## SrBi2O6 (space group P-31m)
GGA-PBEsol results
C33: 80.65 GPa
C44: 35.53 GPa
Poisson's ratio (Hill): 0.304
polycrystalline P-wave velocity: 4.291 km/s
aggregate shear-wave velocity V_S: 2.275 km/s
Θ_D (elastic): 300.3 K

## rocksalt ZrN (space group Fm-3m), under an applied pressure of 10 GPa
GGA-PBE results
electronic density of states near the Fermi level (within about 0.2 eV): 0.307 states/eV per atom
⟨v_F⟩: 10.90 10⁵ m/s

## CaCu2Sb2 (space group P-3m1)
GGA-PBE results
volume per atom: 23.9 Å^3/atom

## zincblende AlAs (space group F-43m), [111] axis strained uniaxially by -0.5%
GW (G₀W₀@PBE) results
computed energy band gap: 1.98 eV
measured: unstrained AlAs (sphalerite, F-43m): band gap = 2.23 eV (298 K)

## D022 Pt3V (space group I4/mmm)
LDA results
electronic density of states near the Fermi level (within about 0.2 eV): 1.005 states/eV per atom
⟨v_F⟩: 2.857 10⁵ m/s
largest local magnetic moment (spin contribution): 0.000 μ_B
measured: Pt3V (phase not stated): ordered moment = 1 μB (for V, 1.7 K, atomically ordered)

## TaNb2 (space group I4/mmm), on the lattice of TaMo2
GGA-PBE results
computed energy band gap: 0.00 eV

## Al6WTa (space group Cmmm)
r²SCAN results
Θ_D (elastic): 508.0 K

## B2NP (space group P3m1), ε_biax = +1.5% in the (0001) plane
GGA-PBE results
remark: doubtful
m_e*: 0.43 m_e

## omega-phase Ti, [1-100] axis strained uniaxially by +1%
r²SCAN results
volume per atom: 17.1 Å^3/atom
measured: unstrained Ti (P63/mmc): volume = 17.66 Å³/atom (diffraction)

## calcite (CaCO3), ε_biax = +0.8% in the (0001) plane
GGA-PBEsol results
unit-cell parameter a: 5.047 Å
c-axis length: 16.67 Å
crystal density: 2.712 g cm⁻³
mean nearest-neighbor separation: 1.508 Å
minimum first-shell distance around O: 1.295 Å
longest O–X distance (X = first-shell neighbor): 1.295 Å
measured: unstrained CaCO3 (R-3c): density = 2.7 g/cm³ (298 K); unstrained CaCO3 (calcite, R-3c): a = 4.99, c = 17.1 Å

## GeSiC2 (space group R3m)
PBE0@PBE results
computed direct gap E_g,dir: 3.529 eV

## wurtzite ZnO
optB88-vdW results
volume per atom: 12.2 Å^3/atom
measured: volume = 11.90 Å³/atom (298 K, diffraction)

## Ag3Ni (space group P-6m2)
EAM (force field) results
VRH shear modulus G: 34.60 GPa
VRH Young's modulus: 93.92 GPa
C11: 166.7 GPa
C12: 97.07 GPa
C13: 72.76 GPa
C33: 169.2 GPa

## Al4AsP3 (space group P-43m)
r²SCAN results
harmonic average of the effective mass of holes over crystal directions: 0.335 m_e
ΔE_mix vs. F-43m AlAs and F-43m AlP: 5.273 meV atom⁻¹

## HfTi2ZrN4 (space group P4mm)
GGA-PBEsol results
volume per atom: 10.6 Å^3/atom

## RbO3I (space group R3m)
HSE06@PBE results
computed direct gap E_g,dir: 3.440 eV
measured: optical gap = 4.0 eV (at an unstated temperature)

## antifluorite K2Se
GGA-PBEsol results
lowest q = 0 optical phonon frequency ν_opt (minus sign if imaginary): 121.2 cm^-1

## oldhamite (CaS)
GGA-PBE results
C44: 33.65 GPa
Poisson's ratio (Hill): 0.220
polycrystalline P-wave velocity: 6.529 km/s
aggregate shear-wave velocity V_S: 3.913 km/s
Θ_D (elastic): 451.5 K

## Lu (space group P63/mmc), +1% biaxial strain in the (0001) plane
MACE-MPA-0 (machine-learned potential) results
volume per atom: 29.4 Å^3/atom
measured: unstrained Lu (P63/mmc): volume = 29.69 Å³/atom (diffraction)

## alpha-Sn (space group Fd-3m), under biaxial strain of +2.4% in the (111) plane, other dimensions fixed
GGA-PBE results
electronic density of states near the Fermi level (within about 0.2 eV): 0.110 states/eV per atom
energy relative to the unstrained structure: 9.361 meV atom⁻¹
average of the two in-plane principal stresses (tension taken as positive): 1.860 GPa

## AlScN2 (space group P3m1)
PET-OMAD-S (machine-learned potential) results
volume per atom: 12.3 Å^3/atom

## AlGaAs2 (space group R-3m)
LDA results
formation energy: -0.14 eV atom⁻¹

## rock-salt NaBr (space group Fm-3m)
GW (G₀W₀@PBE) results
computed energy band gap: 6.58 eV
measured: band gap = 7.5 eV (NaCl structure, approximate value)

## MgGeN2 (space group P3m1), ε_biax = +0.75% in the (0001) plane
GGA-PBEsol results
volume per atom: 12.1 Å^3/atom

## Rb3CsCl4 (space group Pm-3m)
GGA-PBEsol results
VRH shear modulus G: 7.80 GPa
VRH Young's modulus: 20.14 GPa
frequency of the highest optical mode at Γ in the computed cell: 139.2 cm^-1
ΔE_mix vs. Fm-3m RbCl and Fm-3m CsCl: 9.208 meV atom⁻¹
Poisson's ratio (Hill): 0.290
polycrystalline P-wave velocity: 2.970 km/s

## rocksalt LaP (space group Fm-3m)
PET-OMAD-S (machine-learned potential) results
VRH shear modulus G: 20.15 GPa
VRH Young's modulus: 54.98 GPa
C11: 151.6 GPa
C12: 25.66 GPa
C44: 7.02 GPa
Poisson's ratio (Hill): 0.364

## NbMo (space group P4/mmm), 3 + 3 superlattice
GGA-PBEsol results
ρ_0λ averaged over transport directions: 7.313 10⁻¹⁶ Ω m²
in-plane ρλ product: 6.701 10⁻¹⁶ Ω m²
ρλ product along [001]: 8.947 10⁻¹⁶ Ω m²
Poisson's ratio (Hill): 0.336
polycrystalline P-wave velocity: 5.960 km/s
aggregate shear-wave velocity V_S: 2.963 km/s

## B2 AlIr (space group Pm-3m), ε_biax = -1.5% in the (001) plane
GGA-PBEsol results
ρλ product along [001]: 10.79 10⁻¹⁶ Ω m²
energy relative to the unstrained structure: 5.245 meV atom⁻¹
average of the two in-plane principal stresses (tension taken as positive): -3.818 GPa

## V2ZrHfN4 (space group P4/mmm)
LDA results
electronic density of states near the Fermi level (within about 0.2 eV): 0.748 states/eV per atom
largest local magnetic moment (spin contribution): 0.000 μ_B

## GaInSbP3 (space group P3m1)
GGA-PBEsol results
electronic density of states near the Fermi level (within about 0.2 eV): 0.159 states/eV per atom

## CuAu-type GaInP2
LDA results
harmonic average of the effective mass of holes over crystal directions: 0.160 m_e

## CdZnSe2 (space group P-4m2)
GGA-PBEsol results
aggregate shear-wave velocity V_S: 1.924 km/s
Θ_D (elastic): 219.5 K